DFT results

Crystal	Symmetry	Case	Functional	Remark	Result	lab value
ordered InP0.5Sb0.5	R3m	3 GPa	LDA	-	density of states within about 0.2 eV of the Fermi energy 0.044 states/eV per atom	-
ZnAu2GeTe4	I-42m	-	rSCAN	doubtful: it includes the strain energy of another functional's geometry	formation energy per atom -0.14 eV per atom	-
Ca3PIBr2	P4/mmm	-	optB88-vdW	-	CBM effective mass 0.37 mₑ	-
SbInSe2Te	Cm	-	rVV10	-	VRH shear modulus G 14.90 GPa; Hill Young's modulus E_H 39.17 GPa; ν (Hill average) 0.315	-
NaCl2	I4/mmm	-	rev-vdW-DF2	-	atomic volume 26.6 A^3/atom	-
Mg3BN3	P63/mmc	+0.8% biaxial strain in the (10-10) plane	HSE06	-	atomic volume 12.5 A^3/atom	unstrained Mg3BN3 (P63/mmc): volume 12.46 Å³/atom (diffraction)
NiFe3Mn4	P4/mmm	-	MACE-MPA-0 (machine-learned potential)	without LO-TO splitting	highest-frequency Γ mode without LO–TO splitting 221 cm^-1	-
Rb2CrBr4	I4/mmm	-	PET-OMat-S (machine-learned potential)	-	lowest optical phonon frequency at Γ (imaginary shown as negative) 38.15 cm^-1	-
RhBa3O6	C2/m	-	PBEsol	not the ground state	calculated band gap 0.00 eV	-
PdRb2F3Cl	Amm2	[001], [010] shear strain component = +2.25%	PBEsol	-	calculated lowest direct bandgap 1.695 eV	-
ZnPdRhLi	F-43m	-	optB88-vdW	-	density of states within about 0.2 eV of the Fermi energy 0.533 states/eV per atom; average v_F 5.177 10⁵ m/s	-
Na2KAt3	P-3m1	-	PET-MAD-S 1.6 (machine-learned potential)	-	lowest optical phonon frequency at Γ (imaginary shown as negative) 29.83 cm^-1	-
cobalt antimony sulfide (CoSbS)	Pca21	-	HSE06	-	formation energy per atom -0.36 eV per atom	-
CdMgRb2F6	Fm-3m	(001) in-plane biaxial strain of +0.75%	r2SCAN	-	calculated lowest direct bandgap 5.978 eV	-
L12 Pt3Fe	Pm-3m	(001) in-plane biaxial strain of +1.6%	PBEsol	not the ground state; without LO-TO splitting	highest-frequency Γ mode without LO–TO splitting 192 cm^-1	-
CaC2-type barium peroxide	-	uniaxial strain ε = -0.75% along [001]	revPBE0	-	calculated band gap 4.65 eV	-
ordered Zr0.25Ti0.75B	Pmm2	-	r2SCAN	-	crystallographic density D_x 5.076 g/cm³; mean distance to the closest neighbouring atom 2.111 angstrom; lattice constant a 3.096 angstrom; length of lattice vector b 3.348 angstrom; length of lattice vector c 8.776 angstrom; average distance from the Ti site to the atoms in its nearest-neighbour shell 2.393 angstrom	-
Zn4GeSe5	I4	-	PBEsol	-	Debye characteristic temperature from elastic data 278.8 K	-
Sr2Ba2P2O	I4/mmm	(001) in-plane biaxial strain of +2%	SevenNet-0+D3(BJ) (machine-learned potential)	-	lowest optical phonon frequency at Γ (imaginary shown as negative) 45.62 cm^-1	-
IrNiCo2Zr2	C2/m	-	SevenNet-0 (machine-learned potential)	-	bulk modulus 172 GPa	-
Ag2Cu6Ge	Imm2	-	r2SCAN	-	formation energy per atom 0.10 eV per atom	-
HgCdPdRb2Cl8	Cm	-	WC	-	atomic volume 26.5 A^3/atom	-
RuNbAs	F-43m	with the lattice vectors of NbRuSb	r2SCAN	without LO-TO splitting	highest-frequency Γ mode without LO–TO splitting 190 cm^-1	-
SBr	Aea2	2 GPa	HSE06+D3	-	calculated lowest direct bandgap 3.230 eV	-
PtAuSrSi2	I-4m2	-	HSE12s+SOC	-	density of states within about 0.2 eV of the Fermi energy 0.368 states/eV per atom	-
LiNbO3-type magnesium metasilicate	-	-	PET-OMat-S (machine-learned potential)	-	VRH shear modulus G 135.5 GPa; Hill Young's modulus E_H 335.7 GPa; elastic modulus C11 442.9 GPa; elastic modulus C12 146.9 GPa; elastic modulus C13 105.5 GPa; elastic modulus C33 347.8 GPa	MgSiO3 (Ca-poor pyroxene): shear modulus 76 GPa; MgSiO3 (phase not stated): Young's modulus 90 GPa (ceramic)
Ag3Zn2Sr	P6/mmm	with the lattice vectors of SrMg2Ag3	HSEsol	-	density of states within about 0.2 eV of the Fermi energy 0.285 states/eV per atom	-
half-Heusler BiPdEr	-	-	PBEsol	without LO-TO splitting	highest-frequency Γ mode without LO–TO splitting 132 cm^-1	-
PbZnCu2S4	I-42m	-	PET-OMAD-S (machine-learned potential)	-	formation energy per atom -0.38 eV per atom	-
TiRuAl2	F-43m	at 4 GPa	PBEsol	without LO-TO splitting	highest-frequency Γ mode without LO–TO splitting 393 cm^-1	-
Pt7Ni2	P-31m	at 5 GPa	HSEsol	-	atomic volume 14.0 A^3/atom	-
Fe2AsPTe2	P-1	-	LDA	doubtful: it includes the strain energy of another functional's geometry	energy relative to the composition-weighted average of FePTe and FeAsTe in their P21/c forms 6.832 meV per atom	-